Ga1 S1 (space group Fmm2, no. 42) by rVV10 → calculated band gap 1.18 eV; vs experiment: Ga1 S1 (beta polytype, hexagonal, P63/mmc): band gap = 2.53 eV (300 K, photomodulated reflectance)
O4 Sn1 Zr1 (space group P-421m, no. 113), m/n superlattice, m = 2, n = 2 by evGW0@r2SCAN → calculated band gap 4.74 eV
Au2 Mo1 Ru2 Ta1 (space group Amm2, no. 38) by HSE → calculated band gap 0.00 eV
In2 S3 (space group C2/m, no. 12), lattice parameters set to Sc2S3 values by HSE → calculated band gap 1.73 eV; vs experiment: unstrained In2 S3 (β, I41/amd): band gap = 2.1 eV (indirect)
Cd1 Pb4 S3 Se2 (space group R3m, no. 160) by HSE03+SOC → calculated band gap 0.65 eV
YZrC2 (space group P4/mmm), on the lattice of YZrN2 by HSE → calculated band gap 0.00 eV
Al1 Ga1 Hg1 S3 Se1 (space group P1, no. 1), biaxially strained by -3% in the (010) plane by HSE → calculated band gap 2.50 eV
Cs2MoF5 (space group P4/mmm), +1.5% biaxial strain in the (001) plane, other dimensions held by r2SCAN+D3(BJ)-ATM (remark: not the ground state) → calculated band gap 1.98 eV
As1 Cd1 I1 Sr1 (space group R-3m, no. 166) by CAM-B3LYP (remark: doubtful: the k-mesh, or the interpolation on it, may be too coarse) → calculated band gap 4.42 eV
As2 P1 S3 Sc6 (space group C2/m, no. 12) by OFR2 → calculated band gap 0.00 eV
cubic AlSb, under 1 GPa by MS-PBEl → calculated band gap 1.48 eV; vs experiment: AlSb (zincblende, F-43m) at ambient pressure: band gap = 1.6 eV (0 K)
rhombohedral CsGeBr3 (space group R3m, no. 160), lattice parameters set to CsGeCl3 values by GGA-PBEsol → calculated band gap 0.00 eV
Pd6HfSn (space group Fm-3m) by HSE12s → calculated band gap 0.00 eV
Hg2 Mg1 Te4 Zn1 (space group P3m1, no. 156), under +3.38% shear between [11-20] and [0001] by RS-DDH → calculated band gap 0.75 eV
Pb3 S2 Se3 Sn2 (space group R3m, no. 160), biaxially strained by -1.5% in the (11-20) plane by HISS+SOC → calculated band gap 0.00 eV
BaCaGa4O8 (space group Imm2), at 5 GPa by r2SCAN+D3(BJ)-ATM → calculated band gap 3.96 eV
Ba1 Hf1 S3 (space group R-3c, no. 167) by r2SCANh → calculated band gap 2.05 eV
Al3 Ba1 Zn1 (space group I4mm, no. 107) by LDA → calculated band gap 0.00 eV
As1 Hg1 La1 O1 (space group P4/nmm, no. 129) by HSE → calculated band gap 0.85 eV
BaAu2AgZn2 (space group P-3m1) by r²SCAN → calculated band gap 0.00 eV
Cd1 In1 O4 Y1 (space group R3m, no. 160) by SCAN0 → calculated band gap 3.36 eV
LaLuSe3 (space group Pnma) by HSE → calculated band gap 2.75 eV
TiMo2Ru (space group Immm), on the lattice of TiV2Ru by HSE12s → calculated band gap 0.00 eV
C1 Ge1 W2 (space group R3m, no. 160) by r²SCAN → calculated band gap 0.00 eV
Al3 Co1 Cu1 Ni1 (space group Amm2, no. 38) by HSEsol → calculated band gap 0.00 eV
Ir1 Si1 Ta1 (space group F-43m, no. 216), -2.25% (001) biaxial strain, out-of-plane dimension fixed by AK13 → calculated band gap 0.80 eV
Li2 Pt1 S2 (space group Cmc21, no. 36) by HSE → calculated band gap 2.05 eV
AgScGeO4 (space group I-4), on the lattice of AgAlGeO4 by r2SCAN+D3(BJ) → calculated band gap 2.10 eV
Ti4NbCo (space group P4/mmm) by HSEsol → calculated band gap 0.00 eV
Ag2 Ba1 Ge1 S1 Se3 (space group P1, no. 1), +1% [100] uniaxial strain by r²SCAN → calculated band gap 0.68 eV
Ga2 Mn1 O1 S3 (space group P1, no. 1) by HSE → calculated band gap 2.99 eV
Al2 N1 P1 (space group P4/mmm, no. 123) by HISS → calculated band gap 0.00 eV